formula; space group; case; method; remark; result; measured
NiCo2GeSi2; P4mm, #99; constrained to the RuCo2GeSi2 lattice; LDA+SOC; -; net magnetic moment 0.02 μB/atom; -
barium nickel oxide (BaNi3O4); Cmmm, #65; constrained to the BaCu3O4 lattice; GGA-PBEsol; -; calculated band gap 0.00 eV; -
TiRuAuPt; Pmmm; on the lattice of TiRuIrPt; GGA-PBEsol; -; phonon-limited resistivity at 300 K 20.3 μΩ cm; -
indium aluminum sulfide (InAl2S3); C2/m, #12; -; rVV10; -; volume 24.1 Å³/atom; -
LaRhP; I41md; -; r²SCAN+rVV10; -; volume 20.3 Å³/atom; -
barium silver arsenide (BaAg2As2); P4/mmm, #123; -; r²SCAN; -; resistivity times mean free path, ρλ (along c) 9.064 10⁻¹⁶ Ω m²; -
strontium calcium tin selenide (SrCaSn4Se6); C2/m, #12; -; HSE; doubtful: it includes the strain energy of another functional's geometry; energy of mixing from CaSn2Se3 and SrSn2Se3 in the Immm structure -3.644 meV/atom; -
sodium zinc tin chloride (Na2ZnSnCl6); R3, #146; -; GGA-PBEsol; -; formation energy -1.37 eV/atom; -
Ir5Co3 intermetallic; P4/mmm, #123; -; SevenNet-l3i5 (machine-learned potential); -; volume 13.2 Å³/atom; -
Ti3NbN2; Imm2; -; revTPSS; doubtful: the average over energy may be far from the value at the Fermi level itself, and can even change the other way; density of states within about 0.2 eV of the Fermi level 0.531 states/eV per atom; -
indium(I) selenide (In2Se); P-3m1, #164; -; r²SCAN; -; "density of states within about 0.2 eV of the Fermi level 0.288 states/eV per atom; mean Fermi velocity 8.476 10⁵ m/s"; -
Pt8Ag intermetallic; I4/mmm, #139; -; EAM (force field); -; lowest optical phonon at the zone centre (negative if imaginary) 81.62 cm⁻¹; -
ordered Ge0.6Si0.4; R-3m, #166; ε_biax = +1.5% in the (0001) plane; HSE; -; calculated band gap 0.91 eV; Ge0.6Si0.4 (alloy, amorphous): optical gap = 1.41 eV (film, hydrogenated alloy)
In4C2SSe; I-4; -; vdW-DF2; -; calculated smallest direct gap 0.473 eV; -
NbRu2Al; Fm-3m; +0.5% uniaxial strain along [111]; AM05; -; volume 14.4 Å³/atom; unstrained NbRu2Al (Fm-3m): volume = 14.43 Å³/atom (diffraction)
silver indium telluride (AgInTe2); R3m, #160; -; PBEsol+D3(BJ); -; formation energy -0.07 eV/atom; AgInTe2 (I-42d): formation enthalpy = -123 kJ/mol, or -0.3187 eV/atom
Ga3AlB3N7; R3m, #160; -; GGA-PBEsol; -; "transverse speed of sound in a polycrystal 4.870 km/s; elastic Debye temperature 781.5 K"; -
chalcostibite copper antimony disulfide; Pnma, #62; -; sX-LDA; -; calculated smallest direct gap 1.476 eV; smallest direct gap = 1.6 eV (300 K, optical absorption)
GaAl3Sb2As2; Pmm2, #25; -; vdW-DF2; -; formation energy -0.41 eV/atom; -
CdIn2SnAs4; I-42m; -; rev-vdW-DF2; -; formation energy -0.14 eV/atom; -
ordered Hf0.5Zr0.5O2; Pmn2_1, #31; uniaxial ε_[100] = +3%, ε_⊥ = 0; HSE; -; calculated smallest direct gap 4.908 eV; -
B7N5P2; I-4m2, #119; at 10 GPa; r²SCAN; -; calculated band gap 0.81 eV; -
Cd2HgMgTe4; Pmm2; -; MACE-MPA-0 (machine-learned potential); -; formation energy -0.51 eV/atom; -
francium lithium chloride (Fr2Li3Cl5); C2/m, #12; -; GGA-PBEsol; without LO-TO splitting; highest zone-center phonon frequency 384 cm-1; -